Calculated properties

Compound	Symmetry	Functional	Cell volume per atom [Å^3/atom]	observed
SiO2	I-42d	PBE0	14.2	SiO2 (P3221): volume = 12.55 Å³/atom (diffraction)
Nb4VN6 (niobium vanadium nitride)	P6322	DFT-r2SCAN	10.8	-